Simulation summary

compound  symmetry  case  functional  remark  result  observed
Pd$_5$AuSn$_2$  No. 55  -  r²SCAN  -  enthalpy of formation -0.43 eV/atom  -
Sb$_2$TeSe$_2$  No. 62  -  r2SCAN+rVV10  -  volume 29.4 A^3/atom  Sb2TeSe2 (R3m): volume 28.79 Å³/atom (diffraction)
TlGaO$_2$  No. 155  -  r²SCAN  -  calculated min. direct gap 3.06 eV; calculated electronic band gap E$_g$ with SOC included 2.77 eV  -
Mg$_2$SnI$_6$  No. 162  -  r2SCAN+rVV10  -  bulk modulus B$_0$ 17 GPa  -
Ta$_2$VO$_3$(AsO$_4$)$_3$  No. 13  (010) facet  HSE06, with the vacuum from r2SCAN+rVV10  -  E$_{vac}$ − E$_{CBM}$ (HSE06, most stable face) 6.92 eV  -
YPt$_2$Sn  No. 194  (0001) facet  r²SCAN  -  surface energy γ 1.43 J/m^2  -
SrY$_5$V$_6$O$_{24}$  No. 119  -  r2SCAN+U  the magnetic order is undecided  maximum local magnetic moment 0.07 μ_B; magnetization 0.02 T; modulus of the electron spin polarization P(E$_F$) 83 %; energy of the lowest non-ferromagnetic order relative to the ferromagnetic state 1 meV per magnetic atom  -
Gd2Si2O7  P-1  (01-1) surface  r²SCAN  -  surface energy γ 1.16 J/m^2  -
TiNi$_8$Rh$_3$Pt$_5$Zn$_2$Al$_{13}$  No. 1  -  r²SCAN  -  theoretical density 9.09 g/cc; E$_{hull}$ (compound itself excluded from the hull) 57 meV/atom; cohesive energy E$_c$ 5.05 eV/atom; density of states at the Fermi level 0.49 per eV per atom  -
MgPtTe  No. 216  -  r2SCAN+rVV10  -  shear modulus G 29 GPa; tensile modulus 79 GPa  -
Ca$_6$Ga$_2$As$_2$Se$_5$  No. 166  neutral V$_{Se}$, Se-rich  r2SCAN+rVV10  -  ΔE$_f$ 5.13 eV  -
CaAg$_2$MgF$_6$  No. 14  -  r2SCAN+rVV10  -  bulk modulus B$_0$ 86 GPa  -
Ca$_5$Ni$_6$Rh$_6$Ga$_7$  No. 166  -  r²SCAN  -  theoretical density 7.07 g/cc; E$_{hull}$ (compound itself excluded from the hull) 43 meV/atom; cohesive energy E$_c$ 4.33 eV/atom; density of states at the Fermi level 0.51 per eV per atom  -
Cs$_2$RbTeF  No. 74  -  HSE06  -  calculated E$_g$ 2.92 eV  -
CrZr$_{31}$O$_{15}$N$_{33}$  No. 1  neutral V$_{N}$, N-rich  r²SCAN  -  ΔE$_f$ 0.65 eV  -
Hf3GaSi2  Cmcm  (113) surface  r²SCAN  -  surface energy γ 1.71 J/m^2  -